First-principles data

PET-OMAD-S (machine-learned potential) run on CaB2Te4 (I4/m, #87) finished: shear modulus (Hill average) = 12.01 GPa, Young's modulus (Hill average) = 31.72 GPa, elastic constant C11 = 58.03 GPa, elastic constant C12 = 22.89 GPa, elastic constant C13 = 5.87 GPa, elastic constant C33 = 80.02 GPa
PET-MAD-S 1.6+D3(BJ) (machine-learned potential) run on C14H24Pb2 (C2/m) finished: volume = 11.1 Å³/atom
r²SCAN run on Sc4ZrN (C2/c) finished: energy of formation = -0.67 eV/atom
r2SCAN+rVV10 run on CSe2 (Pa-3, #205), at 1.5 GPa (remark: without LO-TO splitting) finished: top optical phonon = 1313 cm-1
MACE-MPA-0 (machine-learned potential) run on ordered CdS0.4Se0.4Te0.2 (P1, #1), Cm order with 47% unlike pairs finished: volume = 23.9 Å³/atom
r²SCAN run on BaFe2Ga5 (Immm) finished: density = 6.472 g/cm³, mean distance to the nearest neighbour = 2.576 Å, lattice constant a = 4.110 Å, lattice constant b = 7.129 Å, lattice constant c = 10.47 Å, mean distance from the Fe site to its 7 nearest neighbours = 2.500 Å
r²SCAN run on HfZr2N (Cmc21, #36) finished: volume = 17.9 Å³/atom
GGA-PBEsol run on Co4Al3Ge (Pmmm, #47), -3% uniaxial strain along [001], other dimensions held finished: density of states within about 0.2 eV of the Fermi level = 0.567 states/eV per atom, spin polarisation near the Fermi level = 36.05 %, largest spin moment on one atom = 0.370 μB, magnetocrystalline anisotropy (positive for an easy axis) = 0.000 meV/atom, magnetocrystalline anisotropy per volume (positive for an easy axis) = 0.004 MJ/m³, orbital moment of the most magnetic element = 0.013 μB
HSE run on Cs3MoO3F3 (R3, #146) finished: energy of formation = -2.51 eV/atom
GGA-PBEsol run on PbHg3Te4 (P-43m, #215) finished: density = 7.316 g/cm³, mean distance to the nearest neighbour = 2.872 Å, lattice constant a = 6.690 Å, mean distance from the Pb site to its 4 nearest neighbours = 3.072 Å
LDA run on HfPd2In (P4/mmm, #123), -0.75% uniaxial strain along [100] finished: volume = 17.2 Å³/atom
r²SCAN run on Al4GeSb2Se (I-42m, #121), on the lattice of Ga4GeSb2Se finished: shear modulus (Hill average) = 33.73 GPa, Young's modulus (Hill average) = 85.26 GPa, elastic constant C11 = 90.65 GPa, elastic constant C12 = 45.40 GPa, elastic constant C13 = 44.38 GPa
r²SCAN run on LaFe2BiO6 (R-3, #148) (remark: not the ground state) finished: volume = 15.0 Å³/atom
MACE-MPA-0 (machine-learned potential) run on Co2PdNi6 (C2/m, #12) finished: energy of formation = 0.02 eV/atom
rev-vdW-DF2 run on TiTe2 (P63mc) finished: volume = 27.0 Å³/atom; vs observed: TiTe2 (P-3m1): volume = 26.76 Å³/atom (diffraction)
GAM run on Ga2BN3 (Imm2, #44), at 5 GPa finished: calculated band gap = 2.82 eV